Compound, Space group, Case, Theory, Remark, Result, experiment
MoWGe4, No. 65, -, HSE06, -, computed energy band gap 0.0 eV, -
In2Se2BrI, No. 8, lattice fixed to that of In2Te2BrI, HSE06+D3, without LO-TO splitting, highest phonon wavenumber at q = 0 (without LO–TO splitting) 251 cm^-1, -
TiHfCN, No. 109, -, HISS, -, computed energy band gap 0.0 eV, -
Hf3TaC4, Pmmm, -, PET-OMAD-S (machine-learned potential), -, formation energy -1.0 eV per atom, -
AlInSc3N5, No. 160, -, r2SCAN, -, formation energy -1.5 eV per atom, -
SrTiO3, P21/m, +1.5% uniaxial strain along [001], r2SCAN, -, V/N 16 A^3/atom, unstrained SrTiO3 (Pm-3m): volume = 11.85 Å³/atom (diffraction)
Sn2Au2Ba, No. 139, -, r2SCAN, -, ρ 9.632 g/cm^3; nearest-neighbor distance averaged over all atoms 2.977 Å; lattice parameter a 4.761 Å; unit-cell edge length c 11.69 Å; average distance from the Sn site to its 4 nearest neighbors 2.828 Å, -
Cu3O, P-31m, at 6 GPa, r2SCAN, -, lattice parameter a 4.663 Å; unit-cell edge length c 4.397 Å; ρ 8.288 g/cm^3; nearest-neighbor distance averaged over all atoms 2.036 Å; shortest O–neighbor distance in the first coordination shell 2.036 Å; longest O bond length in the first coordination shell 2.036 Å, -
BiCu2LaO2S2, No. 99, -, HSE06, -, conduction-band effective mass 0.27 mₑ, -
PF5 (phosphorus pentafluoride), No. 194, at 0.5 GPa, rVV10, -, V/N 13 A^3/atom, -
PdCa2H4, No. 139, -, LAK, -, V/N 13 A^3/atom, -
Zn3Cd3SeTe5, No. 156, -, r2SCAN, -, formation energy -0.6 eV per atom, -